We ran PET-OMat-S (machine-learned potential) on Cu4GaAsO8 in I-4m2 and found that its volume is 11.6 Å³ per atom.
When Ag<sub>3</sub>AsSe<sub>3</sub> in R3c, No. 161 (at 4.5 GPa) is calculated with r²SCAN, the volume is 21.3 Å³ per atom. As measured, Ag3AsSe3 (R3c) at ambient pressure has a volume of 23.06 Å³/atom (diffraction).
When ordered Si<sub>0.5</sub>Ge<sub>0.5</sub> in P3m1, No. 156 (+1.2% biaxial strain in the (0001) plane) is calculated with PBEsol, the volume is 21.9 Å³ per atom.
We ran PBE on ordered Ga<sub>2.5</sub>Al<sub>0.5</sub>N<sub>2</sub>P in P3m1, No. 156 (-4.5% biaxial strain in the (0001) plane) and found that its volume is 13.4 Å³ per atom.
We ran MACE-MPA-0 (machine-learned potential) on Sn<sub>6</sub>As<sub>3</sub>I<sub>2</sub>Cl in C2/m, No. 12 (at 1.5 GPa) and found that its volume is 29.1 Å³ per atom.
We ran Tersoff (force field) on 4H-silicon carbide in P6<sub>3</sub>mc, No. 186 (+1% biaxial strain in the (10-10) plane) and found that its volume is 10.3 Å³ per atom. Experimentally, unstrained SiC (24-layer polytype, R3m) has a volume of 10.37 Å³/atom (diffraction).
When PtS<sub>2</sub> (platinum(IV) sulfide) in P-3m1, No. 164 is calculated with optB88-vdW (remark: doubtful: it relaxed to a cell whose proportions differ from the given one's by over 8%), the volume is 18.8 Å³ per atom. Experiment gives it a volume of 18.26 Å³/atom (diffraction).
When In8P7As in Cm (-3% biaxial strain in the (010) plane) is calculated with PBE, the volume is 25.8 Å³ per atom.
We ran PET-OMat-S (machine-learned potential) on Ge<sub>2</sub>SbAuTe<sub>5</sub> in P3m1, No. 156 (-2% biaxial strain in the (0001) plane) and found that its volume is 27.7 Å³ per atom.
We ran MEAM (force field) on Mn (manganese metal) in Fm-3m, No. 225 (at 6 GPa) and found that its volume is 12.0 Å³ per atom. In the lab, Mn (I-43m) at ambient pressure shows a volume of 12.20 Å³/atom (diffraction).
When ordered ZnSn<sub>0.25</sub>Ge<sub>0.25</sub>Si<sub>0.5</sub>N<sub>2</sub> in P1, No. 1 is calculated with PBE, the volume is 11.6 Å³ per atom.
When NbFeSb (niobium iron antimonide) in F-43m, No. 216 is calculated with BLYP, the volume is 18.4 Å³ per atom.
We ran PBEsol on LiInHf<sub>2</sub>O<sub>6</sub> in R3, No. 146 and found that its volume is 12.0 Å³ per atom.
We ran PBE on LaAlTa<sub>2</sub>S<sub>8</sub> in Cm, No. 8 and found that its volume is 24.1 Å³ per atom.
When intermetallic Ru₂PtAgAl in I4mm, #107 (+1.5% uniaxial deformation along [110]) is calculated with MACE-MPA-0 (machine-learned potential), the volume is 14.9 Å³ per atom.
We ran MACE-MPA-0 (machine-learned potential) on CoFe in Cmmm, No. 65 (at 6 GPa) and found that its volume is 11.3 Å³ per atom. In experiments on CoFe (Pm-3m) at ambient pressure, the volume is 11.66 Å³/atom (diffraction).
When Li<sub>3</sub>FeNi<sub>2</sub>O<sub>6</sub> in C2/m, No. 12 is calculated with PBE+U, the volume is 8.9 Å³ per atom.
We ran PET-OMat-S (machine-learned potential) on K<sub>3</sub>FeF<sub>6</sub> in Fm-3m, No. 225 and found that its volume is 17.8 Å³ per atom.
When Co5Ni2SiGe3 in P-6m2 (at 12 GPa) is calculated with PBEsol, the volume is 11.0 Å³ per atom.
When Si<sub>3</sub>Ge<sub>2</sub>Sn in P3m1, No. 156 (+2.4% biaxial strain in the (0001) plane) is calculated with GFN1-xTB (tight binding), the volume is 25.0 Å³ per atom.
We ran r2SCAN+rVV10 on HfPtS<sub>2</sub>Se<sub>2</sub> in Pm, No. 6 and found that its volume is 22.0 Å³ per atom.
When GeSi<sub>5</sub> in P3m1, No. 156 is calculated with Tersoff (force field), the volume is 20.4 Å³ per atom.
We ran PET-MAD-S 1.6 (machine-learned potential) on Pt<sub>3</sub>Zn<sub>3</sub>SnSb in Pmm2, No. 25 (+0.75% biaxial strain in the (100) plane) (remark: doubtful: it relaxed to a cell whose proportions differ from the given one's by over 8%) and found that its volume is 17.3 Å³ per atom.
When ordered CoGe<sub>0.4</sub>Si<sub>0.6</sub> in P4/mmm, No. 123 is calculated with SevenNet-l3i5 (machine-learned potential), the volume is 11.5 Å³ per atom.